LuSc2F9 (Cmmm) / GGA-PBEsol (remark: without LO-TO splitting) / highest Γ-point phonon frequency 622 cm-1
ordered HgS<sub>0.5</sub>Se<sub>0.25</sub>Te<sub>0.25</sub> (P3m1, no. 156) / PET-OMat-S (machine-learned potential) (remark: without LO-TO splitting) / highest Γ-point phonon frequency 240 cm-1
Hg6S3SeTe2 (P3m1) / Stillinger-Weber (force field) (remark: without LO-TO splitting) / highest Γ-point phonon frequency 335 cm-1
Co<sub>5</sub>Rh (Pmm2, no. 25) / GGA-PBE (remark: without LO-TO splitting) / highest Γ-point phonon frequency 289 cm-1
GeSi<sub>13</sub> (R3m, no. 160) / Tersoff (force field) (remark: without LO-TO splitting) / highest Γ-point phonon frequency 533 cm-1
ordered RuSi<sub>0.25</sub>Ge<sub>0.75</sub> (R3, no. 146) / GGA-PBEsol (remark: without LO-TO splitting) / highest Γ-point phonon frequency 410 cm-1
Ga<sub>2</sub>AlAs<sub>3</sub> (Imm2, no. 44), uniaxial [010] strain of +1% / GGA-PBEsol (remark: without LO-TO splitting) / highest Γ-point phonon frequency 353 cm-1
HgInGaS<sub>4</sub> (Aem2, no. 39) / PET-OMat-S (machine-learned potential) (remark: without LO-TO splitting) / highest Γ-point phonon frequency 340 cm-1
ordered HgS<sub>0.5</sub>Se<sub>0.5</sub> (P3m1, no. 156) / PBE+D3(BJ) (remark: without LO-TO splitting) / highest Γ-point phonon frequency 265 cm-1
B2NP (P-6m2) / GFN1-xTB (tight binding) (remark: doubtful: it relaxed to a cell whose proportions differ from the given one's by over 8%; without LO-TO splitting) / highest Γ-point phonon frequency 1359 cm-1
bismuth sodium titanate (P4/mmm, no. 123) / MACE-MPA-0 (machine-learned potential) (remark: without LO-TO splitting) / highest Γ-point phonon frequency 775 cm-1
carbon, 2D slab, -2% in-plane uniaxial strain perpendicular to the shortest lattice vector / revPBE (remark: doubtful: the k-mesh, or the interpolation on it, may be too coarse; without LO-TO splitting) / highest Γ-point phonon frequency 1617 cm-1
cubic lutetium dihydride, (111) in-plane biaxial strain of -0.5% / GGA-PBE (remark: without LO-TO splitting) / highest Γ-point phonon frequency 1190 cm-1 [measured: unstrained LuH2 (Fm-3m): highest zone-centre phonon 1200 cm⁻¹ (powder, Raman spectroscopy)]
CoNiAs<sub>2</sub> (P-3m1, no. 164), -2.4% strain along the [11-20] axis, no transverse cell relaxation / PET-MAD-S 1.6 (machine-learned potential) (remark: without LO-TO splitting) / highest Γ-point phonon frequency 317 cm-1
CuInBr<sub>4</sub> (P2/m, no. 10) / DFT-LDA (remark: without LO-TO splitting) / highest Γ-point phonon frequency 206 cm-1
Hg2PI (P3m1) / SevenNet-0 (machine-learned potential) (remark: without LO-TO splitting) / highest Γ-point phonon frequency 138 cm-1
hcp ruthenium metal (P6<sub>3</sub>/mmc, no. 194), (0001) in-plane biaxial strain of +1% / GGA-PBEsol (remark: without LO-TO splitting) / highest Γ-point phonon frequency 270 cm-1
HfSiC<sub>2</sub> (P3m1, no. 156) / PET-OMAD-S (machine-learned potential) (remark: without LO-TO splitting) / highest Γ-point phonon frequency 868 cm-1
Ta<sub>3</sub>MoVC<sub>5</sub> (R3m, no. 160) / PET-OMAD-S (machine-learned potential) (remark: without LO-TO splitting) / highest Γ-point phonon frequency 695 cm-1
gallium(III) phosphide (F-43m, no. 216), lattice parameters set to GaAs values / GFN1-xTB (tight binding) (remark: without LO-TO splitting) / highest Γ-point phonon frequency 266 cm-1 [measured: unstrained GaP (zincblende, F-43m): highest zone-centre phonon 365 cm⁻¹ (quoted experimental phonon frequency)]
CdZnSe2 (R3m) / GGA-PBEsol (remark: without LO-TO splitting) / highest Γ-point phonon frequency 211 cm-1
CaMgGe (F-43m, no. 216), (111) in-plane biaxial strain of -1% / GGA-PBEsol (remark: without LO-TO splitting) / highest Γ-point phonon frequency 231 cm-1
2H-molybdenum ditelluride, (0001) in-plane biaxial strain of -1% / rev-vdW-DF2 (remark: without LO-TO splitting) / highest Γ-point phonon frequency 286 cm-1 [measured: unstrained MoTe2 (P63/mmc): highest zone-centre phonon 290 cm⁻¹ (micro-Raman)]
RuNb<sub>2</sub>N<sub>3</sub> (P-62m, no. 189) / PET-OMAD-S (machine-learned potential) (remark: without LO-TO splitting) / highest Γ-point phonon frequency 634 cm-1
gallium(III) arsenide (R-3m, no. 166) / GFN1-xTB (tight binding) (remark: without LO-TO splitting) / highest Γ-point phonon frequency 265 cm-1 [measured: GaAs (F-43m): highest zone-centre phonon 267.5 cm⁻¹ (zone-centre TO phonon)]
ordered Ge<sub>0.5</sub>Si<sub>0.5</sub>O<sub>2</sub> (Cmmm, no. 65), (001) in-plane biaxial strain of -2% / GGA-PBEsol (remark: without LO-TO splitting) / highest Γ-point phonon frequency 922 cm-1
ordered W<sub>0.5</sub>Mo<sub>0.5</sub>S<sub>1.5</sub>Te<sub>0.5</sub> (P3m1, no. 156), (0001) in-plane biaxial strain of +3% / PBE+D3(BJ) (remark: without LO-TO splitting) / highest Γ-point phonon frequency 433 cm-1
Bi3Sb (Pm) / GGA-PBEsol (remark: without LO-TO splitting) / highest Γ-point phonon frequency 118 cm-1
ordered In<sub>0.8</sub>Ga<sub>0.2</sub>Sb (R3m, no. 160) / PET-OMAD-S (machine-learned potential) (remark: without LO-TO splitting) / highest Γ-point phonon frequency 201 cm-1
1T-tin(IV) selenide, +2% strain along the [1-100] axis, no transverse cell relaxation / PBE+D3(BJ) (remark: without LO-TO splitting) / highest Γ-point phonon frequency 236 cm-1
ThO2 (Fm-3m), +1.8% shear strain between [001] and [110] / r2SCAN meta-GGA (remark: without LO-TO splitting) / highest Γ-point phonon frequency 452 cm-1 [measured: ThO2 (Fm-3m): highest zone-centre phonon 466 cm⁻¹ (by Raman spectroscopy, on a single crystal)]
Ba<sub>2</sub>SnTiO<sub>6</sub> (P4/mmm, no. 123), (001) in-plane biaxial strain of +4.5% / rigid-ion Morse (force field) (remark: without LO-TO splitting) / highest Γ-point phonon frequency 777 cm-1